Calculated properties

Ta4VW [Pmma]; LAK; DOS near EF (about ±0.4 eV) 1.138 states/eV per atom
GaCa2AgTe4 [I-42m, No. 121]; MACE-MPA-0 (machine-learned potential); formation energy per atom -0.82 eV atom⁻¹
TaSi2 [Cmcm]; OFR2; volume 14.9 Å³ per atom; vs expt.: TaSi2 (P6422): volume = 14.47 Å³/atom (diffraction)
C4H7BrClNS2 [Cc, No. 9], at 1 GPa; rVV10; calculated band-gap energy 1.95 eV
Al2Zn2Ti2Hf [Cm, No. 8], Cm ordered phase, 70% dissimilar pairs; r²SCAN+SOC; DOS near EF (about ±0.4 eV) 0.685 states/eV per atom
AlHg2CuSe4 [Cm, No. 8], uniaxial [001] strain of -1%; PET-MAD-S 1.6 (machine-learned potential); volume 25.3 Å³ per atom
CuNiLaNaAs2 [P-6m2, No. 187], (0001) biaxial strain, ε = +1.6%; DFT (r2SCAN); a-axis lattice constant 4.161 angstrom; lattice constant c 16.55 angstrom; theoretical density 5.807 g/cm³; average nearest-neighbor distance 2.630 angstrom; shortest center-to-vertex distance in the La coordination polyhedron 3.047 angstrom; largest La–ligand distance in the first coordination shell 3.285 angstrom
HgCdMg4S6 [P1, No. 1], using the Mg4CdHgSe6 cell parameters; hybrid DFT (HSE06); average electron effective mass 0.24 m_0